First-principles data

- indium gallium aluminum nitride InGaAl2N4 (space group No. 8), -1% biaxial strain in the (001) plane: DFT-PBEsol mean atomic volume 11.7 A^3/atom
- HgGeSe2 (space group No. 31), -1.2% biaxial strain in the (001) plane: SCAN (remark: doubtful: it relaxed to a cell whose proportions differ from the given one's by over 8%) mean atomic volume 24.6 A^3/atom
- indium gallium arsenide InGaAs2 (space group No. 166), +0.8% biaxial strain in the (0001) plane: PBE+D4 mean atomic volume 21.0 A^3/atom
- calcite-type ZnCO3: DFT-PBEsol mean atomic volume 9.3 A^3/atom [experimental value: volume = 9.39 Å³/atom (diffraction)]
- PdNaPSe4 (space group No. 140), -1% biaxial strain in the (100) plane: DFT-PBEsol mean atomic volume 25.5 A^3/atom
- CaGa2As2 (space group R-3m), +1% uniaxial strain along [11-20]: DFT-PBE mean atomic volume 23.9 A^3/atom
- TaNb3Co8 (space group R3m), +1.5% biaxial strain in the (0001) plane: CHGNet 0.3.0 (machine-learned potential) mean atomic volume 12.9 A^3/atom
- intermetallic CuIn2 (space group No. 12): DFT-PBE mean atomic volume 21.5 A^3/atom
- KLiBi2O6 (space group R32), at 3 GPa: PET-OMAD-S (machine-learned potential) mean atomic volume 13.2 A^3/atom
- titanium chromium nitride Ti2CrN3 (space group No. 71): DFT-PBEsol mean atomic volume 9.0 A^3/atom
- Cd2PbSeTe2 (space group No. 44): DFT (LDA) mean atomic volume 34.9 A^3/atom
- palladium cobalt silicide PdCoSi4 (space group No. 166): DFT-PBE mean atomic volume 14.5 A^3/atom
- H12CuSnN2O6 (space group No. 2), -1.5% biaxial strain in the (100) plane: PET-OMat-S+D3(BJ) (machine-learned potential) mean atomic volume 7.5 A^3/atom [experimental value: unstrained H12CuSnN2O6 (P-1): volume = 7.88 Å³/atom (diffraction)]
- hafnium zirconium sulfide HfZrS4 (space group No. 164), -1.2% biaxial strain in the (0001) plane: PBE+D3(BJ) mean atomic volume 21.2 A^3/atom
- tungsten molybdenum selenide WMoSe4 (space group No. 51), +1% biaxial strain in the (001) plane: PET-OMAD-S+D3(BJ) (machine-learned potential) mean atomic volume 19.0 A^3/atom
- Pd2Ni2GeSi (space group P-6): DFT-PBE mean atomic volume 13.3 A^3/atom
- intermetallic Mn3Ga (space group No. 223): MACE-MPA-0 (machine-learned potential) (remark: not the ground state) mean atomic volume 12.5 A^3/atom
- lanthanum vanadium oxide LaVO3 (space group No. 221): SevenNet-l3i5 (machine-learned potential) mean atomic volume 12.4 A^3/atom [experimental value: volume = 11.96 Å³/atom (diffraction)]
- Hg3PbSeTe3 (space group No. 123): DFT-PBEsol mean atomic volume 27.6 A^3/atom
- perovskite MnRbF3, -2% biaxial strain in the (001) plane: CHGNet 0.3.0 (machine-learned potential) mean atomic volume 15.5 A^3/atom
- indium gallium aluminum phosphide InGa3Al2P6 (space group No. 156): PET-OMAD-S (machine-learned potential) mean atomic volume 21.1 A^3/atom
- gallium aluminum phosphide Ga4AlP5 (space group No. 160): DFT-r2SCAN mean atomic volume 20.3 A^3/atom
- intermetallic Co3Cu2 (space group No. 71), -1.6% uniaxial strain along [100]: DFT (LDA) mean atomic volume 10.3 A^3/atom
- cadmium manganese selenide CdMnSe2 (space group No. 6), +1% biaxial strain in the (100) plane: DFT-r2SCAN mean atomic volume 27.3 A^3/atom
- indium gallium arsenide In2GaAs3 (space group No. 119): PET-OMat-S (machine-learned potential) mean atomic volume 27.7 A^3/atom
- aluminum vanadium carbide AlVC2 (space group No. 160): DFT-PBE mean atomic volume 11.9 A^3/atom
- HfLaNO2 (space group No. 51): SevenNet-l3i5 (machine-learned potential) mean atomic volume 14.3 A^3/atom
- wurtzite ZnO (space group P63mc): DFT (LDA) mean atomic volume 11.5 A^3/atom [experimental value: volume = 11.80 Å³/atom (diffraction)]
- strontium calcium nickel arsenide SrCaNi4As4 (space group No. 12), +3% uniaxial strain along [100]: DFT-PBEsol mean atomic volume 16.8 A^3/atom
- Nb2O5 (space group I4/mmm): MACE-MPA-0 (machine-learned potential) mean atomic volume 19.4 A^3/atom [experimental value: Nb2O5 (C2/c): volume = 11.91 Å³/atom (diffraction)]
- InBAs2 (space group No. 160): r2SCAN+D4 mean atomic volume 20.5 A^3/atom
- gallium aluminum arsenide GaAl2As3 (space group No. 156): MS2 mean atomic volume 23.0 A^3/atom